compound & space group & case & theory & remark & result & lab value \\
\hline
ordered Ta1.5Nb0.5O5 & Pm & P = 5 GPa & PBEsol & - & calculated minimum direct band gap 2.639 eV & - \\
ordered V3Ge0.5Si0.5 & Pm-3 & - & PBE & - & volume per atom 13.2 Å³ per atom & - \\
ThRu3Si2 & P6/mmm & - & SCAN & - & electronic density of states near the Fermi level (within about 0.2 eV) 0.619 states/eV per atom & - \\
FeAs2 & Pnnm & - & GW (G0W0@PBE) & - & calculated band gap Eg 0.45 eV & band gap = 0.2 eV (marcasite, single crystal, electrical resistivity) \\
ScInY2O6 & R3 & -3% (10-10) biaxial strain & PBEsol & - & lattice constant c 14.10 Å; ρ 5.684 g/cc; average distance from each atom to its closest neighbor 2.099 Å; min. In–1NN distance 2.095 Å; d_max from In to its first coordination shell 2.279 Å; strain perpendicular to the (10-10) plane 2.810 % & - \\
CeCu3GaAl & P2/m & +1.2% (010) biaxial strain & LDA & - & a-axis lattice constant 5.050 Å; lattice parameter b 4.060 Å; lattice constant c 5.129 Å; ρ 7.625 g/cc; average distance from each atom to its closest neighbor 2.569 Å; min. Al–1NN distance 2.518 Å & - \\
Fe2PtPd9 & P4/mmm & in the Fe2PtNi9 lattice & PBE & - & magnetic moment per atom 0.71 μ_B/atom & - \\
Zn2HfGeO6 & R3 & at 4 GPa & optB86b-vdW & - & calculated minimum direct band gap 3.251 eV & - \\
CsPbSnI5 & Fmmm & - & LDA & doubtful & electron effective mass m* 0.33 m_0 & - \\
ordered Cd0.75Zn0.25S0.75Se0.25 & P3m1 & - & HSE06@PBE & - & calculated band gap Eg 1.97 eV & - \\
Sn3Ta3C4Ge2 & P3m1 & - & r2SCAN & - & electronic density of states near the Fermi level (within about 0.4 eV) 0.452 states/eV per atom & - \\
ordered Mg0.25Cd0.25Zn0.5O & Amm2 & +0.8% uniaxial strain parallel to [010] & PET-OMat-S (machine-learned potential) & - & lowest zone-centre optic mode frequency (negative when imaginary) 54.58 1/cm & - \\
Li4Mn3CoO8 & P2 & - & r2SCAN & - & largest on-site spin moment 3.680 μB & - \\
Al8C3Si3 & Cm & - & PET-OMat-S (machine-learned potential) & - & lowest zone-centre optic mode frequency (negative when imaginary) 47.17 1/cm & - \\
CaZrPd4Bi2 & R-3m & - & PBEsol & - & a-axis lattice constant 4.768 Å; lattice constant c 24.00 Å; ρ 10.28 g/cc; average distance from each atom to its closest neighbor 2.788 Å; min. Zr–1NN distance 2.666 Å; d_max from Zr to its first coordination shell 2.848 Å & - \\
ordered Ta1.5Nb0.5TiC3 & Pm & +0.75% (001) biaxial strain & PBE & - & volume per atom 11.0 Å³ per atom & - \\
hexagonal WO3 & P6/mmm & -3% biaxial strain in the (10-10) plane & SevenNet-0 (machine-learned potential) & - & E_strained − E_unstrained 41.95 meV per atom; mean in-plane stress σ∥ (positive = tensile) -15.19 GPa & - \\
In4V2O7 & P-3m1 & - & PBE & - & mh* (harmonic average over directions) 0.274 m_0; polycrystalline shear modulus in the Voigt-Reuss-Hill approximation 9.01 GPa; Young's modulus (Voigt–Reuss–Hill average) 24.68 GPa; single-crystal elastic constant C11 51.66 GPa; single-crystal elastic constant C12 37.11 GPa & - \\
paraelectric LiNbO3 & R-3c & P = 4 GPa & HSE06@PBE & - & calculated minimum direct band gap 4.667 eV & LiNbO3 (R3c) at ambient pressure: smallest direct gap = 3.9 eV (single crystal, 298 K, direct transition) \\
ordered PbZr0.5Ti0.5O3 & Amm2 & P = 5 GPa & PBEsol & - & calculated minimum direct band gap 2.194 eV & - \\
BiSb3Te6 & - & sheet, +3% biaxial strain in its plane & RPBE+D3 & - & mh* (harmonic average over directions) 0.607 m_0 & - \\
GeSc2SeTe3 & Imm2 & -2.25% (100) biaxial strain & PBEsol & - & E_strained − E_unstrained 13.82 meV per atom; mean in-plane stress σ∥ (positive = tensile) -3.797 GPa & - \\
MgCd3S2Se2 & Amm2 & on the lattice of MgZn3S2Se2 & r2SCAN & - & calculated band gap Eg 1.76 eV & - \\
W3Ta & P2/m & - & PBE & - & electronic density of states near the Fermi level (within about 0.2 eV) 0.358 states/eV per atom; mean carrier speed at the Fermi energy 7.437 10⁵ m/s & - \\
SnGeSe2 & R-3m & - & mBJ & doubtful: the gap is so narrow that the bands may be crossed or inverted & calculated band gap Eg 0.07 eV & - \\
WReS2Se2 & - & ultrathin sheet & WC & - & calculated band gap Eg 0.00 eV & - \\
ordered Ga0.875Al0.125Bi & P-4m2 & - & PET-OMat-S (machine-learned potential) & without LO-TO splitting & highest optical phonon frequency at Γ 279 1/cm & - \\
PbTi2HfS6 & P4/mmm & - & PET-OMAD-S (machine-learned potential) & - & ΔEf -0.82 eV/atom & - \\
ZrPtAs2Cl2 & P2/m & P = 6 GPa & r2SCAN+D3(BJ) & - & volume per atom 19.6 Å³ per atom & - \\
ScInSn & F-43m & in the ScAuSn lattice & LDA (VWN) & - & electronic density of states near the Fermi level (within about 0.2 eV) 0.827 states/eV per atom; mean carrier speed at the Fermi energy 4.121 10⁵ m/s & - \\
1T-TiSSe & - & - & rev-vdW-DF2 & - & electronic density of states near the Fermi level (within about 0.2 eV) 0.273 states/eV per atom; mean carrier speed at the Fermi energy 3.358 10⁵ m/s; polycrystalline shear modulus in the Voigt-Reuss-Hill approximation 27.07 GPa; Young's modulus (Voigt–Reuss–Hill average) 65.75 GPa; single-crystal elastic constant C11 121.2 GPa; single-crystal elastic constant C12 26.54 GPa & - \\
Zr2VWSe8 & - & ultrathin sheet, in the Zr2VWS8 lattice & PBEsol & doubtful & largest on-site spin moment 0.965 μB & - \\